First-principles data

When LaYO3 in No. 156 (uniaxial [1-100] strain of +2.4%) is calculated with GGA-PBE, the calculated smallest direct gap is 4.383 eV.
Measurements on Al0.5In0.5N (alloy, wurtzite, P63mc) find an optical gap of 2.56 eV (film, sputtered on sapphire, degenerate n-type 10^20-10^21 cm-3, Burstein-Moss shifted). When InAlN2 in P3m1 (on the lattice of GaAlN2) is calculated with HSE06@PBE, the calculated smallest direct gap is 1.920 eV.
We ran HSE on B3AlN4 in No. 156 and found that its calculated smallest direct gap is 6.439 eV.
We ran PBE+D3 on GeSi5N8 in I-4 and found that its calculated smallest direct gap is 3.829 eV.
We ran RPBE on BaHfO2S in P4/mmm and found that its calculated smallest direct gap is 2.504 eV.
We ran GGA-PBEsol on SrCaZrTiO6 in No. 85 and found that its calculated smallest direct gap is 2.711 eV.
When Ga2AlP3 in No. 119 is calculated with r²SCAN, the calculated smallest direct gap is 2.103 eV.
When Pb2TiSnO6 in No. 25 ((001) biaxial strain, ε = +2.4%) is calculated with MS2, the calculated smallest direct gap is 2.271 eV.
We ran GGA-PBE on CsRbI8 in No. 7 ((001) biaxial strain, ε∥ = +2%, ε⊥ = 0) and found that its calculated smallest direct gap is 1.795 eV.
When W2Mo2S7Se in P3m1 is calculated with HSE03, the calculated smallest direct gap is 1.926 eV.
Experiment gives InGaS3 (P61) a band gap of 2.73 eV (imaging spectroscopic ellipsometry). When InGaS3 in No. 8 is calculated with PBE+D3(BJ), the calculated smallest direct gap is 1.353 eV.
When Ge2SnN4 in No. 11 is calculated with r²SCAN, the calculated smallest direct gap is 1.294 eV.
When In3BN4 in No. 156 is calculated with HSE, the calculated smallest direct gap is 1.002 eV.
In the lab, GaAlO3 (alloy, R-3c) shows a band gap of 6.45 eV (film, XPS energy-loss onset). We ran revPBE on GaAlO3 in P21 (+0.75% uniaxial strain along [100]) and found that its calculated smallest direct gap is 3.536 eV.
Experimentally, unstrained C (diamond, Fd-3m) has a smallest direct gap of 7.0 eV (approximate, optical spectrum threshold). When C in Fd-3m (-1% biaxial strain in the (111) plane) is calculated with GW (G0W0@PBE), the calculated smallest direct gap is 7.253 eV.
When In2PAs in No. 8 is calculated with GGA-PBE (remark: doubtful: the gap is so narrow that the bands may be crossed or inverted), the calculated smallest direct gap is 0.145 eV.